When CdBiS2Br [C2/m] is calculated with r2SCAN, the formation energy is -0.75 eV per atom.

When In3GaSe2S2 [P3m1] (+3% biaxial strain in the (0001) plane) is calculated with PBE+D3(BJ), the cell volume per atom is 27.5 Å³ per atom.

When PdPt3GeSi [Pmma] is calculated with MACE-MPA-0 (machine-learned potential) (remark: without LO-TO splitting), the highest phonon wavenumber at q = 0 (without LO–TO splitting) is 316 cm^-1.

When TiHfSi [P6₃/mmc] is calculated with PBE (remark: without LO-TO splitting), the highest phonon wavenumber at q = 0 (without LO–TO splitting) is 337 cm^-1.

When HfZrH4 [Fd-3m] is calculated with PBE (remark: doubtful: it includes the strain energy of another functional's geometry), the relative energy E_rel (reference: R3̄m ordering) is 3.234 meV per atom.

We ran PET-OMat-S (machine-learned potential) on Y₅Pd₂Bi [I4/mcm] and found that its cell volume per atom is 26.5 Å³ per atom.

We ran GFN1-xTB (tight binding) on ordered AlP₀.₅As₀.₅ [P3m1] and found that its cell volume per atom is 21.4 Å³ per atom.

When CdZn5S6 [P3m1] (at 1.5 GPa) is calculated with PBEsol+U, the directional harmonic mean hole mass ⟨1/mh*⟩⁻¹ is 0.597 m₀.

When ordered Ge₀.₅Sn₀.₅O₂ [F4̄3m] is calculated with PBEsol, the cell volume per atom is 24.6 Å³ per atom.

We ran Tersoff (force field) on ordered Si₀.₅Ge₀.₅ [Imm2] (-1% (001) biaxial strain) and found that its ΔE vs. the undeformed cell is 2.527 meV per atom and its mean in-plane stress σ∥ (positive = tensile) is -1.919 GPa.

When MgCu2-type ZrZn₂ (uniaxially strained by -2% along [001]) is calculated with PBEsol (remark: doubtful), the axial stress under uniaxial loading (tensile positive) is -3.347 GPa.

When a nanosheet of BiSbS₃ (under an in-plane biaxial strain of +2.4%) is calculated with LDA (remark: doubtful), the ionization potential (IP) is 6.16 eV.

When Cd₄Be₃SeTe₆ [R3m] is calculated with PET-MAD-S 1.6 (machine-learned potential) (remark: without LO-TO splitting), the highest phonon wavenumber at q = 0 (without LO–TO splitting) is 480 cm^-1.

When HfCo₅NiGe₆ [Cmm2] (under an applied pressure of 5 GPa) is calculated with PBEsol, the near-Fermi-level density of states (DOS, window half-width ≈ 0.4 eV) is 0.689 states/eV per atom, the spin polarization near EF is 1.63 % and the maximum site-projected spin moment is 0.142 Bohr magnetons.

When Ni₂CuAg [Amm2] is calculated with PBEsol, the maximum site-projected spin moment is 0.157 Bohr magnetons.

We ran Stillinger-Weber (force field) on Cd4SSeTe2 [Pm] (-3% biaxial strain in the (001) plane) and found that its ΔE vs. the undeformed cell is 15.73 meV per atom and its mean in-plane stress σ∥ (positive = tensile) is -2.881 GPa.

We ran r2SCAN+rVV10 on MnCrGe₂ [Fm3̄m] and found that its net magnetic moment μ is 0.72 μ_B/atom.

We ran PET-OMat-S (machine-learned potential) on OsCu3 [P4/mmm] and found that its cell volume per atom is 12.6 Å³ per atom.

When CrVO₄ [Cmcm] (lattice fixed to that of CrPO₄) is calculated with HSEsol, the net magnetic moment μ is 0.50 μ_B/atom.

We ran PET-OMat-S (machine-learned potential) on beta-FeB (+2% (001) biaxial strain) and found that its cell volume per atom is 8.2 Å³ per atom. In experiments on unstrained FeB (Pnma), the volume is 8.23 Å³/atom (300 K, diffraction).

When NaZnBO3 [C2/c] is calculated with LAK, the conduction-band effective mass is 0.45 m₀.

We ran PBE on ordered Pt₂Ge₀.₅Si₀.₅ [P6̄m2] and found that its crystal density is 15.64 g cm⁻³, its mean nearest-neighbour distance is 2.549 Å, its length of lattice vector a is 4.159 Å, its c-axis length is 6.246 Å and its average first-shell bond length around the Pt site is 2.850 Å.

When RuAg [P4/mmm] is calculated with PW91 (remark: doubtful), the net magnetic moment μ is 0.21 μ_B/atom.

When ordered W₀.₅Mo₀.₅ [P2₁/m] is calculated with PBEsol, the near-Fermi-level density of states (DOS, window half-width ≈ 0.2 eV) is 0.516 states/eV per atom, the Fermi velocity averaged over the Fermi surface is 7.386 10⁵ m/s, the orientationally averaged unscreened plasma frequency is 8.081 eV and the orientation-averaged ρλ product is 6.904 10⁻¹⁶ Ω m².